Computed values

formula; space group; system; method; result; observed
GaAl2PN2; Cm; -; PBEsol; "calculated density 3.777 g/cm^3; average nearest-neighbour interatomic distance 1.983 angstrom; cell length a 11.13 angstrom; lattice parameter b 3.356 angstrom; c-axis length 4.726 angstrom; β (conventional cell) 114.5 deg"; -
scheelite-type hafnium silicate; I4_1/a; -; PBEsol; "calculated density 7.807 g/cm^3; average nearest-neighbour interatomic distance 1.737 angstrom; cell length a 4.713 angstrom; c-axis length 10.37 angstrom; mean Hf-site bond distance (CN = 8) 2.176 angstrom"; density = 7.76 g/cm³ (scheelite type), a = 4.719, c = 10.433 Å (scheelite type)
Ca2SO; P4/mmm; -; PBEsol; "calculated density 2.889 g/cm^3; average nearest-neighbour interatomic distance 2.640 angstrom; average distance from S to its 6 nearest neighbors 2.641 angstrom; average distance from O to its 6 nearest neighbors 2.641 angstrom"; -
cubic barium fluoride; -; uniaxial strain ε = -1.2% along [001]; PBEsol; "calculated density 4.995 g/cm^3; average nearest-neighbour interatomic distance 2.665 angstrom; smallest first-neighbour distance of fluorine 2.665 angstrom; largest F–ligand distance in the first coordination shell 2.665 angstrom; ⟨ε_⊥⟩ 0.384 %"; unstrained BaF2 (fluorite, Fm-3m): density = 4.886 g/cm³ (298 K, X-ray density)
AlBAs2; R3m; -; PBEsol; "calculated density 4.286 g/cm^3; average nearest-neighbour interatomic distance 2.180 angstrom; cell length a 3.678 angstrom; c-axis length 18.61 angstrom; average As-site bond length (first coordination sphere) 2.239 angstrom"; -
NiRhAl; P3m1; -; PBEsol; "calculated density 8.260 g/cm^3; average nearest-neighbour interatomic distance 2.464 angstrom; cell length a 2.710 angstrom; c-axis length 5.962 angstrom; mean Rh-site bond distance (CN = 12) 2.644 angstrom"; -
Ta2VTiC2; P3m1; -; PBEsol; "calculated density 10.60 g/cm^3; average nearest-neighbour interatomic distance 2.115 angstrom; cell length a 3.025 angstrom; c-axis length 9.586 angstrom; mean Ti-site bond distance (CN = 3) 2.125 angstrom"; -
Ta2RuAg; I4/mmm; -; PBEsol; "calculated density 14.81 g/cm^3; average nearest-neighbour interatomic distance 2.819 angstrom; cell length a 4.028 angstrom; c-axis length 7.890 angstrom; mean Ag-site bond distance (CN = 12) 2.829 angstrom"; -
δ-Pd2Al3; P-3m1; -; PBEsol; "calculated density 6.185 g/cm^3; average nearest-neighbour interatomic distance 2.532 angstrom; cell length a 4.200 angstrom; c-axis length 5.163 angstrom; average Al-site bond length (first coordination sphere) 2.743 angstrom"; density = 6.132 g/cm³ (X-ray), a = 4.22, c = 5.15 Å (Ni2Al3 type (D5_13), hexagonal, X-ray diffraction)
Sr2PdS3; Immm; -; r2SCAN; "calculated density 4.350 g/cm^3; average nearest-neighbour interatomic distance 2.573 angstrom; cell length a 4.067 angstrom; lattice parameter b 4.667 angstrom; c-axis length 15.20 angstrom; average S-site bond length (first coordination sphere) 2.366 angstrom"; -
CuAl3; I4/mmm; -; PBEsol; "calculated density 4.074 g/cm^3; average nearest-neighbour interatomic distance 2.746 angstrom; cell length a 3.884 angstrom; c-axis length 7.809 angstrom; mean Cu-site bond distance (CN = 12) 2.751 angstrom"; -
SrSi; Cmcm; -; PBEsol; "calculated density 3.585 g/cm^3; average nearest-neighbour interatomic distance 2.844 angstrom; cell length a 4.746 angstrom; lattice parameter b 11.28 angstrom; c-axis length 4.005 angstrom; mean Si-site bond distance (CN = 2) 2.467 angstrom"; density = 3.47 g/cm³ (CrB type (CaSi isotype), single crystal, X-ray density), a = 4.83, b = 11.33, c = 4.04 Å (diffraction, on the paper's own axes)
HfTaC2; P4/mmm; 1 + 1 superlattice; PBEsol; "calculated density 13.84 g/cm^3; average nearest-neighbour interatomic distance 2.250 angstrom; cell length a 3.198 angstrom; c-axis length 4.500 angstrom; average distance from Ta to its 6 nearest neighbors 2.257 angstrom; average distance from Hf to its 6 nearest neighbors 2.257 angstrom"; Ta0.5Hf0.5C (alloy, rock salt, Fm-3m): density = 13.6 g/cm³ (X-ray diffraction)
Mg4Ni3AgSb4; P-43m; -; PBEsol; "calculated density 6.280 g/cm^3; average nearest-neighbour interatomic distance 2.627 angstrom; cell length a 6.123 angstrom; average distance from Ni to its 8 nearest neighbors 2.625 angstrom; average distance from Ag to its 8 nearest neighbors 2.734 angstrom"; -
Zr2Ni; I4/mcm; -; PBEsol; "calculated density 7.546 g/cm^3; average nearest-neighbour interatomic distance 2.675 angstrom; cell length a 6.424 angstrom; c-axis length 5.144 angstrom; mean Ni-site bond distance (CN = 10) 2.696 angstrom"; density = 7.234 g/cm³ (single crystal, 293 K), a = 6.49, c = 5.27 Å (CuAl2 type)
rock-salt strontium telluride; -; -; PBEsol; "calculated density 4.957 g/cm^3; average nearest-neighbour interatomic distance 3.304 angstrom; cell length a 6.607 angstrom; mean Sr-site bond distance (CN = 6) 3.304 angstrom"; density = 4.83 g/cm³ (rock-salt), a = 6.66 Å (NaCl type, 298 K)
MgPd3; I4/mmm; -; PBEsol; "calculated density 9.537 g/cm^3; average nearest-neighbour interatomic distance 2.756 angstrom; cell length a 3.937 angstrom; c-axis length 7.717 angstrom; mean Mg-site bond distance (CN = 12) 2.766 angstrom"; -
cubic perovskite cesium calcium bromide; Pm-3m; -; r2SCAN; "calculated density 3.676 g/cm^3; average nearest-neighbour interatomic distance 3.093 angstrom; cell length a 5.712 angstrom; mean Ca-site bond distance (CN = 6) 2.856 angstrom"; "a = 5.69 Å; CsCaBr3 (Pm-3m): density = 3.72 g/cm³ (Eu2+-doped)"
VMoSi; F-43m; -; PBEsol; "calculated density 5.890 g/cm^3; average nearest-neighbour interatomic distance 2.521 angstrom; cell length a 5.822 angstrom; mean Mo-site bond distance (CN = 8) 2.521 angstrom"; -
rock-salt calcium selenide; -; -; PBEsol; "calculated density 3.924 g/cm^3; average nearest-neighbour interatomic distance 2.931 angstrom; cell length a 5.863 angstrom; mean Ca-site bond distance (CN = 6) 2.931 angstrom"; density = 3.82 g/cm³, a = 5.91 Å (host lattice for dilute Eu2+ doping)
delta′-LiAl3; Pm-3m; -; PBEsol; "calculated density 2.278 g/cm^3; average nearest-neighbour interatomic distance 2.829 angstrom; cell length a 4.002 angstrom; mean Li-site bond distance (CN = 12) 2.829 angstrom"; a = 4.01 Å (δ' (L12))
In4As3N; P-43m; -; PBEsol; "calculated density 5.918 g/cm^3; average nearest-neighbour interatomic distance 2.386 angstrom; cell length a 5.808 angstrom; average distance from As to its 4 nearest neighbors 2.616 angstrom; average distance from N to its 4 nearest neighbors 2.248 angstrom"; -
ruthenium diselenide; Pnnm; -; PBEsol; "calculated density 7.975 g/cm^3; average nearest-neighbour interatomic distance 2.440 angstrom; cell length a 4.846 angstrom; lattice parameter b 5.939 angstrom; c-axis length 3.748 angstrom; mean Ru-site bond distance (CN = 6) 2.451 angstrom"; RuSe2 (pyrite, Pa-3): density = 8.25 g/cm³
distrontium cuprate; Immm; -; r2SCAN; "calculated density 5.455 g/cm^3; average nearest-neighbour interatomic distance 2.138 angstrom; cell length a 3.516 angstrom; lattice parameter b 3.934 angstrom; c-axis length 12.62 angstrom; mean Cu-site bond distance (CN = 4) 1.957 angstrom"; a = 12.709, b = 3.914, c = 3.499 Å (orthorhombic, linear Cu-O chains, powder X-ray diffraction, on the paper's own axes)